According to OFR2, AgGaTe2 (space group I-42d) has a cell parameter a of 6.295 Å and a c-axis lattice parameter of 12.063 Å. As measured, it has a = 6.301, c = 11.96 Å (chalcopyrite, 298 K). According to HSE06+D3, NaCl-type YbAs has a cell parameter a of 5.680 Å. Experimentally, it has a = 5.698 Å (NaCl type). At the r²SCAN level, In4(P2S6)3 (space group P21/c) shows a cell parameter a of 7.096 Å, a c-axis lattice parameter of 18.397 Å and a crystallographic angle β of 106.82 °. According to r2SCAN0, Cu6Sn5 (space group C2/c) has a cell parameter a of 10.986 Å, a b-axis lattice constant of 7.231 Å, a c-axis lattice parameter of 9.816 Å and a crystallographic angle β of 98.81 °. Experiment gives it a = 11.022, b = 7.282, c = 9.827 Å (on the paper's own axes). According to SCAN, NaLuS2 (space group R-3m) has a cell parameter a of 3.867 Å and a c-axis lattice parameter of 19.707 Å. Experimentally, NaLuS2 (R-3m) has a = 3.885, c = 19.87 Å (α-NaFeO2 type, X-ray diffraction). According to r²SCAN, C15 Laves phase CeIr2 has a cell parameter a of 7.583 Å. Measurements on it find a = 7.581 Å (single crystal, single-crystal X-ray diffraction). According to GGA-PBE, Ni3TeO6 (space group R3) has a cell parameter a of 5.146 Å and a c-axis lattice parameter of 13.965 Å. Experimentally, it has a = 5.11, c = 13.74 Å (trigonal (rhombohedral lattice), corundum-related, 300 K, hexagonal setting, X-ray diffraction). At the r2SCAN-L level, Hf3Ge2 (space group P4/mbm) shows a cell parameter a of 7.129 Å and a c-axis lattice parameter of 3.703 Å. In the lab, Hf3Ge2 (P4/mbm) shows a = 7.06, c = 3.72 Å (U3Si2 type). At the r2SCAN-L level, Ca2Ge (space group Pnma) shows a cell parameter a of 7.636 Å, a b-axis lattice constant of 4.807 Å and a c-axis lattice parameter of 8.978 Å. In the lab, Ca2Ge (Pnma) shows a = 7.734, b = 4.834, c = 9.069 Å (diffraction, on the paper's own axes). At the vdW-DF-cx level, La3Si2 (space group P4/mbm) shows a cell parameter a of 7.849 Å and a c-axis lattice parameter of 4.374 Å. In experiments on La3Si2 (P4/mbm), a = 7.87, c = 4.5 Å. According to BLYP, BiVO2(SeO3)2 (space group P21/c) (remark: it relaxed far from the starting structure) has a cell parameter a of 7.844 Å, a b-axis lattice constant of 7.264 Å, a c-axis lattice parameter of 40.134 Å and a crystallographic angle β of 90.91 °. According to r2SCAN+rVV10, Ba2InSbSe5 (space group Cmc21) has a cell parameter a of 4.304 Å, a b-axis lattice constant of 19.022 Å and a c-axis lattice parameter of 13.157 Å. When it is measured, a = 4.305, b = 18.968, c = 13.034 Å (153 K, X-ray diffraction, on the paper's own axes). According to LAK, Zn3P2S8 (space group P-4n2) has a cell parameter a of 7.894 Å and a c-axis lattice parameter of 9.237 Å. When Zn3P2S8 (P-4n2) is measured, a = 7.823, c = 9.053 Å (diffraction). At the vdW-DF-cx level, Cs2AgVS4 (space group Fddd) shows a cell parameter a of 5.759 Å, a b-axis lattice constant of 13.864 Å and a c-axis lattice parameter of 23.913 Å. Experiment gives it a = 5.846, b = 13.943, c = 24.241 Å (diffraction, on the paper's own axes). At the vdW-DF2 level, CsB3O5 (space group P212121) shows a cell parameter a of 6.040 Å, a b-axis lattice constant of 8.565 Å and a c-axis lattice parameter of 9.936 Å. Experimentally, it has a = 6.213, b = 8.521, c = 9.17 Å (diffraction, on the paper's own axes). At the DFT-LDA level, Sr2YTaO6 (space group P21/c) shows a cell parameter a of 5.716 Å, a b-axis lattice constant of 5.814 Å, a c-axis lattice parameter of 9.914 Å and a crystallographic angle β of 125.00 °.